First-principles data

| compound | symmetry | system | observed | theory | remark | result |
|---|---|---|---|---|---|---|
| Ta4AlC3 MAX phase | - | Au_Al, dopant: Au, 16.7% | - | TM | - | density of states within about 0.4 eV of the Fermi energy 0.258 states/eV per atom |
| Y4PtIn3 | P4/mmm | - | - | PBEsol | - | mean atomic volume 24 Å3/atom |
| NbOCl2Br | C2 | S_Br, 1/6 substitution | - | r2SCAN+D3(BJ) | - | calculated largest gap near EF 1.112 eV; calculated E_LUMO − E_HOMO 1.005 eV |
| Zr2Ti3RuN6 | C2/m | (010) surface, 4.6 Å thick | - | r2SCAN | - | workfunction 3.2 eV |
| TiFe2Si | Fm-3m | (110) surface, 9.9 Å thick | TiFe2Si (full Heusler L2_1, Fm-3m): band gap 0.4 eV (film, 300 K, optical absorption) | r2SCAN+rVV10 | - | calculated band gap 0.0 eV |
| Hg4BiS2Cl5 | P21 | Zn_Hg (site 2 of 4), 1/8 substitution | - | PBEsol | - | ΔE_sub -0.9 eV |
| Ag2Fe2Rh8AlGa3 | I4/mmm | - | - | PBEsol | - | ρ_calc 10.49 g/cc; nearest-neighbor distance averaged over all atoms 2.585 Å; unit-cell edge length a 5.954 Å; c 12.38 Å; mean Al–neighbor distance (8 nearest neighbors) 2.558 Å; mean Ga–neighbor distance (8 nearest neighbors) 2.633 Å |
| Hf6C5O | C2/m | - | - | SevenNet-0 (machine-learned potential) | - | G_Hill 132.7 GPa; isotropic Young's modulus in the Voigt–Reuss–Hill (VRH) scheme 336.1 GPa; Poisson's ratio (Voigt–Reuss–Hill average) 0.266; longitudinal wave speed cL in a polycrystal 5.713 km/s; polycrystalline shear wave velocity 3.226 km/s; θD from elastic constants 461.0 K |
| Hf5AgSn3 | P63/mcm | Zr_Hf (7-fold site), 1/20 substitution | - | LDA | - | density of states within about 0.4 eV of the Fermi energy 0.713 states/eV per atom |
| Zn8S3Te5 | Pm | V_Zn[0] (site 7 of 8), 32 atoms/cell | - | EV93 | - | calculated largest gap near EF 1.529 eV; calculated E_LUMO − E_HOMO 0.000 eV |
| In2GaAlP4 | Pm | neutral P interstitial, 32-atom cell, from the pure elements | - | r2SCAN | - | energy of formation 3.4 eV |
| aluminum bismuth oxide AlBiO₄ | Cmmm, orthorhombic | neutral antisite Al on the Bi sublattice, supercell of 24 atoms | - | mBJ | - | calculated largest gap near EF 3.121 eV; calculated E_LUMO − E_HOMO 1.324 eV |
| TiRh8 | I4/mmm | - | - | r2SCAN | - | enthalpy of formation -0.3 eV/atom |
| HfPtSe2Te2 | Cm | - | - | PET-OMat-S (machine-learned potential) | doubtful: it includes the strain energy of another functional's geometry | enthalpy of formation -0.7 eV/atom |
| Y3Rh2Sn | - | slab model of the (101) surface, approximately 10 Å thick, indexed in the ordered unit cell, with Pt on the outermost Rh sites | - | HSE06 | - | density of states within about 0.2 eV of the Fermi energy 0.463 states/eV per atom |
| La2Sb | P4/nmm | (101) surface, 12.3 Å film | - | HSE06 | doubtful | density of states within about 0.2 eV of the Fermi energy 0.878 states/eV per atom |
| AgHg2I5 | P1 | neutral Hg-on-Ag antisite, 32-atom cell | - | PBEsol | - | average nearest-neighbor outward relaxation at the defect site 0.134 Å; maximum host-atom displacement 0.585 Å |
| GdCuO3 | R-3c | - | - | PBEsol+DMFT | - | largest paramagnetic-state d-shell local moment at long times 0.115 μB; maximum instantaneous local moment of a d shell 0.947 μB |
| Pt4NiAg | P4/mmm | - | - | EAM (force field) | - | mean atomic volume 14 Å3/atom |
| Ca2Rh3AlSi4 | P-4m2 | neutral Ca interstitial, 30-atom cell | - | HSE06 | - | density of states within about 0.4 eV of the Fermi energy 0.337 states/eV per atom |
| CoSn4 | P4/nbm | (101) surface, 8.3 Å film | - | HSE06 | - | density of states within about 0.2 eV of the Fermi energy 0.378 states/eV per atom |
| Cs2NaScH6 | Fm-3m | - | - | HSE06 | - | unit-cell edge length a 9.018 Å; ρ_calc 3.078 g/cc; nearest-neighbor distance averaged over all atoms 2.302 Å; min. internuclear distance 2.020 Å |
| Co3Zn2Ge2 | R-3m | Rh_Co (11-fold site), 1/12 substitution | - | r2SCAN+rVV10 | - | ΔE_sub -0.8 eV |
| MoWO6 | P4mm | V_W[0], 32 atoms per supercell, pure elements as reference | - | r2SCAN | doubtful: the cell's symmetry or starting geometry may have kept it from a lower structure | energy of formation 17.7 eV |
| Ca2NbPt3Ge4 | C222 | In_Ge (site 3 of 3), 1/12 substitution | - | PBEsol | - | ΔE_sub 1.4 eV |
| ScInN2 | Pmc21 | (010) surface, 12.2 Å thick | - | HSE06 | - | calculated minimum direct energy gap 2.702 eV |
| CaCu5-type YFe5 | - | La_Y, 1/6 substitution | - | r2SCAN | - | density of states within about 0.4 eV of the Fermi energy 0.785 states/eV per atom; spin polarization around the Fermi energy -63.50 %; total spin moment per cell 73.14 μB; maximum site-projected spin moment 2.810 μB |
| CaSn2Te3 | P-3m1 | - | - | PBEsol | - | mean atomic volume 32 Å3/atom |
| Ta2AgAl3 | P63/mmc | - | - | SevenNet-0 (machine-learned potential) | - | enthalpy of formation -0.2 eV/atom |
| Mg2SnSiP4 | I-4 | Ge_Sn, 1/8 substitution | - | HSE06 | - | calculated largest gap near EF 2.304 eV; calculated E_LUMO − E_HOMO 2.304 eV |
| Zr4GeC2As | P-6m2 | - | - | r2SCAN | - | mean atomic volume 17 Å3/atom |
| Fe6SnSi | P4/mmm | Sb_Sn, 1/4 substitution | - | OFR2 | - | density of states within about 0.4 eV of the Fermi energy 0.792 states/eV per atom; spin polarization around the Fermi energy -21.88 %; total spin moment per cell 46.26 μB; maximum site-projected spin moment 2.643 μB |